Simulation summary

Q: What does DFT-PBEsol give for Mg4TeSe3 [Cm, no. 8]?
A: The static permittivity is 8.

Q: What does DFT-PBEsol give for K4HCl3 [Pm-3m, no. 221]?
A: The static permittivity is 12.

Task: estimate the DFT-PBEsol result for BPSe4 [I-4, no. 82].
Answer: static permittivity 10

Task: estimate the DFT-PBEsol result for ScGaN2 [R3m].
Answer: static permittivity 12

When ZnCO3 (R-3c) is measured, the static permittivity is 9.5 (smithsonite).
Task: estimate the DFT-PBEsol result for calcite-type ZnCO3.
Answer: static permittivity 10

Measurements on BN (F-43m) find a static permittivity of 7.1 (300 K, infrared reflectivity).
Task: estimate the DFT-PBEsol result for c-BN.
Answer: static permittivity 7

Task: estimate the DFT-PBEsol result for YGaN2 [P3m1] (remark: doubtful).
Answer: static permittivity 14

Task: estimate the DFT (LDA) result for Al4Sb3As [P-43m, no. 215] (remark: doubtful).
Answer: static permittivity 13